Computed values

Q: What does HSE12s give for monoclinic PtMnSe₄ (P2/m) (remark: not the ground state)?
A: The largest spin moment on one atom is 4.074 μB.

Task: estimate the r2SCAN result for trigonal As₂GaN₃ (P3m1).
Answer: formation energy 0.4 eV per atom

Q: What does r2SCAN give for trigonal Te (P3₁21) (1.5 GPa)?
A: The volume is 33 Å³ per atom.
In the lab, Te (P3121) at ambient pressure shows a volume of 33.94 Å³/atom (diffraction).

Q: What does r2SCAN give for rhombohedral CsInBr₂ (R3̄m) ((0001) in-plane biaxial strain of +1.5%)?
A: The energy relative to the unstrained cell is 0.665 meV/atom and the mean in-plane stress, positive in tension is 0.167 GPa.

Task: estimate the r2SCAN result for Ga3PAsSb (Imm2) (remark: without LO-TO splitting).
Answer: highest zone-center phonon frequency 338 cm⁻¹

Task: estimate the PBEsol result for trigonal In₂AuSn₂ (P3m1).
Answer: resistivity at 300 K 18 μΩ cm

Q: What does HSE06 give for tetragonal RuPt₂Cd (P4/mmm)?
A: The calculated band gap is 0.0 eV.

Task: estimate the r2SCAN result for Ag2AlGaS4 (I-4).
Answer: density 4.281 g/cm³, mean distance to the nearest neighbour 2.339 Å, lattice constant a 5.745 Å, lattice constant c 10.36 Å and mean distance from the Ag site to its 4 nearest neighbours 2.561 Å